{"formula": "CrV3P4", "sg": "Pm", "case": "+2% biaxial strain in the (001) plane", "xc": "PET-MAD-S 1.6 (machine-learned potential)", "V/N [A^3/atom]": 13.3}
{"formula": "VZn5Ag2", "sg": "I4/mmm", "case": "at the lattice parameters of VAu5Ag2", "xc": "DFT-r2SCAN", "spin polarization near the Fermi level [%]": -8.13}
{"formula": "Y3FeGa5", "sg": "P-62m", "xc": "DFT-PBEsol", "DOS near EF (about ±0.2 eV) [states/eV per atom]": 0.762, "spin polarization near the Fermi level [%]": -55.30, "largest single-site spin moment (m_max) [μ_B]": 1.334, "magnetocrystalline anisotropy energy (MAE, easy axis positive) [meV per atom]": 0.056, "Ku [MJ/m³]": 0.481, "orbital magnetic moment μL of the most magnetic species [μ_B]": 0.143}
{"formula": "Lu3O4Br", "sg": "P4/mmm", "xc": "DFT-r2SCAN", "V/N [A^3/atom]": 16.3}
{"formula": "SrMnIrAs2", "sg": "F222", "case": "under uniaxial strain of -1.6% in the [001] direction", "xc": "DFT-PBEsol", "a [Å]": 5.625, "b-axis length [Å]": 5.629, "unit-cell parameter c [Å]": 12.09, "ρ_calc [g/cm³]": 8.412, "mean nearest-neighbor separation [Å]": 2.596, "shortest Ir–X distance (X in the first shell) [Å]": 2.434}
{"formula": "lithium aluminum disulfide (LiAlS2)", "sg": "I-42d", "xc": "RPA@r²SCAN", "remark": "doubtful: it includes the strain energy of another functional's geometry", "E_f [eV/atom]": -1.62}
{"formula": "C6H8N10O10", "sg": "P-1", "case": "-1.6% (010) biaxial strain", "xc": "TASK", "calculated bandgap [eV]": 2.98}
{"formula": "BaSrIrZn6", "sg": "P3m1", "xc": "DFT-PBEsol", "V/N [A^3/atom]": 19.8}
{"formula": "MoMn2Al5", "sg": "I4/mmm", "xc": "DFT-HSE06", "remark": "doubtful", "V/N [A^3/atom]": 14.8}
{"formula": "In5N2Sb3", "sg": "Imm2", "case": "under uniaxial strain of -1.6% in the [010] direction", "xc": "DFT-r2SCAN", "calculated bandgap [eV]": 0.00}
{"formula": "ThSi2-type YSi2", "sg": "I41/amd", "case": "+3.6% biaxial strain in the (001) plane", "experimental value": "unstrained YSi2 (P6/mmm): volume = 17.53 Å³/atom (diffraction)", "xc": "r²SCAN+D3(BJ)", "V/N [A^3/atom]": 19.0}
{"formula": "rock-salt CdS", "sg": "Fm-3m", "case": "+3.6% biaxial strain in the (111) plane", "experimental value": "unstrained CdS (P63mc): band gap = 2.4 eV (295 K)", "xc": "DFT-HSE06", "calculated Eg^dir [eV]": 2.079, "ΔE vs. the undeformed cell [meV per atom]": 20.24, "direction-averaged in-plane stress σip (positive for tension) [GPa]": 4.460}